DFT results

[HSE06 hybrid DFT] Mg2AsI6Br [P-1, No. 2]: calculated band-gap energy = 3.30 eV
[r²SCAN+U] MoSb2O6 [Fmm2]: volume = 14.5 A^3/atom [experimental value: MoSb2O6 (P-1): volume 14.05 Å³/atom (diffraction)]
[r2SCAN meta-GGA] Li5Ti10VO20 [I-4, No. 82]: volume = 9.6 A^3/atom
[HSE06+D3] AlSBr [Pna2_1, No. 33]: highest Γ-point phonon frequency without LO–TO splitting (HSE06) = 607 cm-1, fraction of the total IR intensity in the strongest line (HSE06) = 44 %, HSE06 IIR of the most intense line = 363 km/mol per formula unit, HSE06 total integrated infrared absorption intensity per unit volume = 10.08 km/mol per Å³, HSE06 frequency of the most intense IR mode = 507 cm-1
[r²SCANh] Ga2Se5 [I4/m, No. 87]: magnetic moment per atom = 0.00 μB per atom
[G0W0 from r²SCAN] LuHfB4 [P6/mmm, No. 191]: hot-electron lifetime at 2 eV (G0W0) = 13.9 fs, G₀W₀ IMFP for 2 eV electrons = 12.6 nm, G₀W₀ IMFP for 5 eV electrons = 2.9 nm, τh at 2 eV (G₀W₀) = 13.2 fs, hot-hole inelastic mean free path λh at 2 eV from one-shot GW = 5.0 nm
[r²SCAN+rVV10] stannous tungstate [C2/c, No. 15]: volume = 14.3 A^3/atom [experimental value: SnWO4 (Pnna): volume 13.65 Å³/atom (diffraction)]
[r²SCAN+U] Mg3Ni2Mn3O8 [R-3m, No. 166]: shear modulus = 98 GPa, modulus of elasticity in tension = 248 GPa
[Boltzmann equation in r²SCAN, with Ra's mass set to 137.3] RbRaYWO6 [F-43m], temperature: 300, mass of: Ra, mass: 137.3: relative coherence contribution to the lattice thermal conductivity at 300 K (BTE, r2SCAN, one element's mass changed) = 3.51 %, four-phonon scattering fraction for heat-carrying modes at 300 K from the Boltzmann transport equation with r2SCAN and an altered atomic mass for one element = 8.1 %, mean free path Λ50 at which the normalized cumulative κ_lat reaches 0.5 (r²SCAN BTE, one element's mass modified, T = 300 K) = 23.5 nm, κph,a (300 K, r2SCAN BTE, modified mass for one atomic species) = 6.35 W/mK, b-direction κph at 300 K from the Peierls–Boltzmann equation at the r²SCAN level, with one element assigned a different atomic mass = 6.35 W/mK, lattice thermal conductivity along the c axis at 300 K (BTE, r2SCAN, one element's mass modified) = 6.35 W/mK
[r2SCAN meta-GGA] Sc8Hf3TaN12 [C2/m]: formation energy per atom = -2.10 eV atom⁻¹
[r²SCAN+U] Rb4Cu6O5 [P63/m]: compression modulus = 25 GPa
[DFT (PBEsol)] Sc3TiN3(001) [Cm, No. 8]: surface energy γ = 1.99 J m-2
[r2SCAN meta-GGA] Th3P4-type titanium(IV) nitride: magnetic moment per atom = 0.00 μB per atom
[AMSET (on r²SCAN's bands)] Li3Ag3PbBr8 [R3m, No. 160], wavelength: 266, thickness: 1200, diameter: 40, bias: 3, gap: HSE06, bands: semilocal: electron drift mobility in the photodiode = 19.7 cm2/V·s, μh (photodiode) = 1.5 cm2/V·s
[r2SCAN meta-GGA] MoIr2 [Pmmn], (010) surface: surface energy γ = 3.20 J m-2
[r²SCAN+rVV10] OsW2Te4 [P1, No. 1]: volume = 25.4 A^3/atom
[r²SCAN+U] Ca2AgNi2V3O12 [P2_1/c, No. 14]: crystallographic density Dx = 4.33 g cm⁻³, energy relative to competing phases = 36 meV/atom
[r2SCAN meta-GGA] Sc4AsS3 [I4/mmm, No. 139]: crystallographic density Dx = 3.94 g cm⁻³, energy relative to competing phases = 8 meV/atom, D(EF) = 0.45 per eV per atom
[r2SCAN meta-GGA] NaInS2 [R-3m, No. 166]: volume = 21.0 A^3/atom [experimental value: volume 20.76 Å³/atom (diffraction)]
[r²SCAN+rVV10] ZnGa2SiSb4 [I-42m, No. 121]: shear modulus = 35 GPa, modulus of elasticity in tension = 87 GPa
[r²SCAN+rVV10] Ba2AuP [I4_1/amd, No. 141]: compression modulus = 32 GPa
[r²SCAN with the coupling to phonons] YbHg2 [P6/mmm]: γ (r2SCAN) = 6.35 mJ/(mol K²)
[r2SCAN meta-GGA] Eu2Ag6Zn3In8 [R-3m, No. 166]: shear modulus = 31 GPa, modulus of elasticity in tension = 81 GPa
[r²SCAN+rVV10] RbCuSe(11-20) [P6_3/mmc, No. 194]: surface energy γ = 0.42 J m-2
[DFT (PBEsol)] Nb2SiS [P-6m2, No. 187]: crystallographic density Dx = 6.50 g cm⁻³, energy relative to competing phases = 112 meV/atom, D(EF) = 0.24 per eV per atom
[r²SCAN+rVV10] AgCuZnGaS4 [I-4, No. 82]: shear modulus = 23 GPa, modulus of elasticity in tension = 62 GPa
[r2SCAN meta-GGA] Na7Ca2Pd [Cmcm, No. 63]: avg. imaginary dielectric constant from band-to-band transitions (800–2500 nm) = 11.5, ⟨σ_abs⟩/V over the 700–1350 nm band for a small sphere in H₂O = 2.7 μm² per μm³, ⟨σ_abs⟩/V over the 400–700 nm band for a small sphere in H₂O = 105.9 μm² per μm³
[r2SCAN meta-GGA] gallium [Cmmm, No. 65]: crystallographic density Dx = 6.44 g cm⁻³, energy relative to competing phases = 126 meV/atom, cohesive energy of the solid = 2.71 eV atom⁻¹, D(EF) = 0.37 per eV per atom [experimental value: Ga (Cmce): cohesive energy 277 kJ/mol (enthalpy of atomization); Ga (complex, Cmce): density 5.91 g/cm³ (298 K)]
[r2SCAN meta-GGA] Pd2Cu11Zn7 [P4/mmm, No. 123]: magnetic moment per atom = 0.00 μB per atom
[r²SCAN+rVV10] MgSeS(01-15) [R3m, No. 160]: surface energy γ = 0.56 J m-2
[r²SCAN+rVV10] CaPb3Te4 [Pm-3m, No. 221]: formation energy per atom = -0.84 eV atom⁻¹
[r2SCAN meta-GGA] Na2In2Bi2Sb5As [Pmn2_1, No. 31]: compression modulus = 23 GPa